First-principles data

| Compound | Space group | System | Theory | E_form [eV atom⁻¹] | expt. |
|---|---|---|---|---|---|
| Th9Fe2As8 | R-3m | - | DFT (PBE) | -1.2 | - |
| Sc6Ru2Ga | Immm | - | DFT (r2SCAN) | -0.5 | - |
| Na2MnBr2Cl2 | Cmmm | - | DFT (r2SCAN) | -1.7 | - |
| beta-CdC2O4 | - | - | DFT (r2SCAN) | -1.3 | - |
| Rb2Pb2O3 | R32 | - | r2SCAN+rVV10 | -1.4 | - |
| La2Rh17 | R-3m | - | DFT (r2SCAN) | -0.2 | - |
| ordered CsK2As0.5P0.5 | P4/mmm | - | r2SCAN+rVV10 | -0.4 | - |
| Sr5IrPbGe | Fmmm | - | DFT (r2SCAN) | -0.6 | - |
| C4H4N2Br2 | P-1 | - | r2SCAN+D4 | 0.0 | - |
| elpasolite Rb2KCoF6 | - | nonmagnetic calculation | r2SCAN+U | -2.7 | - |
| VI2 | Fd-3m | - | r2SCAN+U+rVV10 | -0.8 | VI2 (P-3m1): formation enthalpy = -262 kJ/mol (298 K) |
| K4TiMn2As4 | I-42m | - | r2SCANh | -0.8 | - |
| Ba2CoSe4 | P2/m | - | r2SCAN+rVV10 | -1.4 | - |
| HfTaCN | P4/mmm | - | DFT (r2SCAN) | -1.2 | - |
| RbCu4Se4 | Cmmm | - | DFT (r2SCAN) | -0.4 | - |
| TaV6Sn2Ge4 | P6/mmm | - | DFT (r2SCAN) | -0.3 | - |
| Li2MoO4 | I-4 | - | hybrid DFT (HSE06) | -2.1 | Li2MoO4 (R-3): formation enthalpy = -363.36 kcal/mol (298 K) |
| Gd3Al2 | P42/mnm | - | DFT (r2SCAN) | -0.4 | - |
| RbNa2As | Pmmn | - | HSEsol | -0.4 | - |
| ordered BiBr0.5Cl2.5 | P1 | - | DFT (PBE) | -1.0 | - |
| ZnHfN2 | P3m1 | - | r2SCAN+rVV10 | -1.2 | - |
| Cu3FeS4 | P21/m | - | DFT (PBE) | -0.3 | - |
| Cd3GaSb3 | P-1 | - | r2SCAN+rVV10 | 0.0 | - |
| AgCoF5 | C2/c | - | DFT (r2SCAN) | -1.8 | - |
| wolframite-type ScNbO4 | P2/c | - | r2SCANh | -3.4 | - |
| V2BO4 | F-43m | - | DFT (PBE) | -2.2 | - |
| gamma-FeO(OH) | Cmc21 | - | r2SCAN+U+rVV10 | -1.5 | formation enthalpy = -549.6 kJ/mol (at 298 K, by acid-solution calorimetry) |
| Ag2HgS2 | P21/c | - | DFT (r2SCAN) | -0.1 | - |
| SrLaMgRuO6 | P21/m | - | DFT (r2SCAN) | -2.7 | - |
| PbF2 | P-62m | - | hybrid DFT (HSE06) | -2.4 | PbF2 (orthorhombic, Pnma): formation enthalpy = -664 kJ/mol |
| DyIn3S6 | I41/amd | nonmagnetic calculation | DFT (r2SCAN) | -1.1 | - |
| HfPd | Cmcm | - | DFT (PBE) | -0.7 | formation enthalpy = -0.6986 eV/atom (high-temperature mixing calorimetry at 1400 K) |